First-principles data

We ran PBE+D3(BJ) on ordered PtS₀.₇₅Se₀.₅Te₀.₇₅ [No. 156] and found that its atomic volume is 21 Å³/atom.

We ran rigid-ion Morse (force field) on MgZn3GeO6 [R3m] and found that its atomic volume is 11 Å³/atom.

When Na₃BiSe₃ (sodium bismuth selenide) [No. 198] is calculated with PET-OMAD-S (machine-learned potential), the atomic volume is 25 Å³/atom.

We ran DFT (PBEsol) on ordered Hf₀.₅Zr₀.₂₅Ti₀.₂₅Si [No. 6] and found that its atomic volume is 16 Å³/atom.

We ran PET-OMat-S (machine-learned potential) on Hf₂ZrCN₂ [No. 44] and found that its atomic volume is 12 Å³/atom.

We ran Stillinger-Weber (force field) on ordered CdS₀.₆Se₀.₄ [No. 160] (-1% (112̄0) biaxial strain) and found that its atomic volume is 26 Å³/atom.

We ran MACE-MPA-0 (machine-learned potential) on MnCoB₂ (manganese cobalt boride) [No. 11] (remark: not the ground state) and found that its atomic volume is 8 Å³/atom.

We ran DFT (PBEsol) on MnFeAs [P4/nmm] (+0.5% biaxial strain in the (001) plane) and found that its atomic volume is 13 Å³/atom. Experiment gives unstrained MnFeAs (P4/nmm) a volume of 14.00 Å³/atom (diffraction).

We ran PET-MAD-S 1.6+D3(BJ) (machine-learned potential) on YScN₂ (yttrium scandium nitride) [No. 12] and found that its atomic volume is 13 Å³/atom.

We ran GFN1-xTB (tight binding) on ordered In₀.₂Al₀.₈P [No. 160] (under uniaxial strain of -0.5% in the [0001] direction) and found that its atomic volume is 22 Å³/atom.

When w-BN [No. 186] is calculated with DFT (PBEsol), the atomic volume is 6 Å³/atom. Experimentally, BN (F-43m) has a volume of 5.91 Å³/atom (diffraction).

When ZrTiSi2 [Pmmm] (at 6 GPa) is calculated with MACE-MPA-0 (machine-learned potential), the atomic volume is 15 Å³/atom.

We ran rev-vdW-DF2 on ordered Sn₀.₅Ge₀.₅O [No. 36] and found that its atomic volume is 16 Å³/atom.

When rock-salt CdO is calculated with WC, the atomic volume is 13 Å³/atom. As measured, CdO (Fm-3m) has a volume of 12.95 Å³/atom (diffraction).

We ran PET-MAD-S 1.6 (machine-learned potential) on In₂BSb₂As [No. 44] and found that its atomic volume is 26 Å³/atom.

We ran DFT (PBE) on ordered W₀.₅Mo₀.₅O₃ [No. 103] and found that its atomic volume is 14 Å³/atom.